DFT results

At the HSE06+D3 level, NaOH·H2O in P2_1, no. 4 shows a calculated minimum direct band gap of 6.23 eV, a density ρ of 1.94 g/cc and a decomposition energy (negative if stable) of 19 meV atom⁻¹. In experiments on NaOH(H2O) (Pbca), the density is 1710 kg/m³.
According to HSE06, PbO in R3m has a calculated minimum direct band gap of 0.88 eV. Experiment gives PbO (P4/nmm) a smallest direct gap of 2.84 eV (300 K, optical absorption).
At the r²SCANh level, the potassium sodium aluminum phosphide K2NaAlP2 in Ibam, no. 72 shows a calculated minimum direct band gap of 2.87 eV, a density ρ of 2.09 g/cc and a decomposition energy (negative if stable) of -62 meV atom⁻¹. In the lab, K2NaAlP2 (phase not stated) shows a density of 2.1 g/cm³ (orthorhombic, X-ray density).
According to HSE06, the potassium gold telluride KAuTe in Cmme, no. 67 has a calculated minimum direct band gap of 2.42 eV.
According to HSE06, I2O3 in Cmcm, no. 63 has a calculated minimum direct band gap of 1.90 eV.
According to r²SCAN+rVV10, Cs2CdSn in Cmcm has a calculated minimum direct band gap of 0.37 eV.
According to r²SCAN+U, the manganese molybdenum oxide MnMo2O8 in P-1, no. 2 has a calculated minimum direct band gap of 1.82 eV.
At the HSE06 level, Bi4Se3S3 in P2_1/m, no. 11 shows a calculated minimum direct band gap of 1.67 eV.
At the r²SCANh level, Ca2SiS4 in Fd-3m shows a calculated minimum direct band gap of 1.76 eV, a density ρ of 2.50 g/cc and a decomposition energy (negative if stable) of 200 meV atom⁻¹.
At the r2SCAN level, the cesium copper selenide CsCu3Se2 in P-3m1, no. 164 shows a calculated minimum direct band gap of 1.68 eV.
According to r²SCAN+U, the lanthanum manganese oxide LaMnO3 in P2_1/c, no. 14 has a calculated minimum direct band gap of 0.22 eV.
At the HSE06 level, In4AsP3 in Amm2, no. 38 shows a calculated minimum direct band gap of 1.11 eV.
At the r²SCANh level, the potassium sodium tin oxide K3NaSn2O6 in C2/m, no. 12 shows a calculated minimum direct band gap of 4.44 eV, a calculated band gap with SOC of 4.27 eV, a density ρ of 4.68 g/cc and a decomposition energy (negative if stable) of -28 meV atom⁻¹.
According to r2SCAN, the sodium iridium oxide Na4IrO5 in P-1, no. 2 has a calculated minimum direct band gap of 0.97 eV.
At the HSE06 level, Ag2CdSiSe4 in I-42m shows a calculated minimum direct band gap of 1.46 eV.
At the r²SCAN+U level, the magnesium cobalt fluoride MgCoF5 in C2/c, no. 15 shows a calculated minimum direct band gap of 2.51 eV.